Simulation summary

- orthorhombic strontium zirconium titanium oxide Sr2ZrTiO6 (Amm2): GGA-PBEsol (remark: without LO-TO splitting) highest-frequency Γ mode without LO–TO splitting 768 cm^-1
- ScGa2AlO6 (Cm): MACE-MPA-0 (machine-learned potential) (remark: without LO-TO splitting) highest-frequency Γ mode without LO–TO splitting 730 cm^-1
- orthorhombic indium gallium aluminum phosphide InGaAlP3 (Imm2), biaxially strained by +2% in the (001) plane: GGA-PBEsol (remark: without LO-TO splitting) highest-frequency Γ mode without LO–TO splitting 410 cm^-1
- orthorhombic Cs2Ge2Cl5Br (Cmmm): PET-OMAD-S (machine-learned potential) (remark: without LO-TO splitting) highest-frequency Γ mode without LO–TO splitting 226 cm^-1
- monoclinic yttrium scandium aluminum nitride YScAlN3 (C2/m): PET-OMAD-S (machine-learned potential) (remark: without LO-TO splitting) highest-frequency Γ mode without LO–TO splitting 751 cm^-1
- Y2CdS4 thiospinel, biaxially strained by -0.5% in the (001) plane: r²SCAN (remark: without LO-TO splitting) highest-frequency Γ mode without LO–TO splitting 337 cm^-1
- Sc3InAl2N6 (P3m1), at 2 GPa: GGA-PBEsol (remark: without LO-TO splitting) highest-frequency Γ mode without LO–TO splitting 707 cm^-1
- lead oxide PbO, two-dimensional structure, uniaxial Δa/a_0 = +1%, with a the shortest lattice vector: GGA-PBEsol (remark: without LO-TO splitting) highest-frequency Γ mode without LO–TO splitting 514 cm^-1
- rhombohedral scandium aluminum oxide ScAl3O6 (R3): SevenNet-0 (machine-learned potential) (remark: without LO-TO splitting) highest-frequency Γ mode without LO–TO splitting 696 cm^-1
- Al5GaP6 (P31m), -1.6% biaxial strain in the (0001) plane: PET-MAD-S 1.6 (machine-learned potential) (remark: without LO-TO splitting) highest-frequency Γ mode without LO–TO splitting 456 cm^-1
- cubic intermetallic Be2MnCo (Fm-3m): DFT-LDA (remark: doubtful; without LO-TO splitting) highest-frequency Γ mode without LO–TO splitting 590 cm^-1
- hexagonal H4AsF (P63mc): GGA-PBE (remark: doubtful; without LO-TO splitting) highest-frequency Γ mode without LO–TO splitting 3367 cm^-1
- cubic SrTiO3, uniaxial strain ε = +2% along [001]: r2SCAN+D3(BJ) (remark: without LO-TO splitting) highest-frequency Γ mode without LO–TO splitting 543 cm^-1; vs measured: unstrained SrTiO3 (cubic perovskite, Pm-3m): highest zone-centre phonon = 544 cm⁻¹ (single crystal, 300 K, infrared ellipsometry)
- monoclinic barium strontium palladium antimonide BaSrPd4Sb4 (C2/m): PET-OMAD-S (machine-learned potential) (remark: without LO-TO splitting) highest-frequency Γ mode without LO–TO splitting 190 cm^-1
- tetragonal intermetallic Y2InSn5 (I4/mmm): MACE-MPA-0 (machine-learned potential) (remark: without LO-TO splitting) highest-frequency Γ mode without LO–TO splitting 141 cm^-1
- tetragonal calcium copper titanium oxide CaCuTiO4 (I4mm): SevenNet-0 (machine-learned potential) (remark: without LO-TO splitting) highest-frequency Γ mode without LO–TO splitting 747 cm^-1
- Na2HCl (R-3m): GGA-PBEsol (remark: without LO-TO splitting) highest-frequency Γ mode without LO–TO splitting 656 cm^-1
- tetragonal palladium sulfide PdS (P42/mmc), lattice fixed to that of PtS: GGA-PBE (remark: without LO-TO splitting) highest-frequency Γ mode without LO–TO splitting 396 cm^-1; vs measured: unstrained PdS (tetragonal PdS, P42/m): highest zone-centre phonon = 400.1 cm⁻¹ (ceramic, 10 K, Raman scattering)
- ZnGeN2 (R3m): GGA-PBEsol (remark: without LO-TO splitting) highest-frequency Γ mode without LO–TO splitting 782 cm^-1; vs measured: ZnGeN2 (Pna21): highest zone-centre phonon = 785.9 cm⁻¹ (single crystal, polarized micro-Raman)
- In2STe2, two-dimensional structure: PBE+D3(BJ) (remark: without LO-TO splitting) highest-frequency Γ mode without LO–TO splitting 248 cm^-1
- trigonal Ga2AlAs2Sb (P3m1), uniaxial strain ε = +1.5% along [11-20]: PET-OMat-S (machine-learned potential) (remark: without LO-TO splitting) highest-frequency Γ mode without LO–TO splitting 320 cm^-1
- orthorhombic intermetallic MnCoPtNi (Pmmm): MACE-MPA-0 (machine-learned potential) (remark: without LO-TO splitting) highest-frequency Γ mode without LO–TO splitting 245 cm^-1
- triclinic beryllium zinc cadmium selenide Be2ZnCd3Se6 (P1): SevenNet-0+D3(BJ) (machine-learned potential) (remark: without LO-TO splitting) highest-frequency Γ mode without LO–TO splitting 511 cm^-1
- trigonal copper indium gallium oxide Cu2InGaO4 (P-3m1): DFT-LDA (remark: without LO-TO splitting) highest-frequency Γ mode without LO–TO splitting 744 cm^-1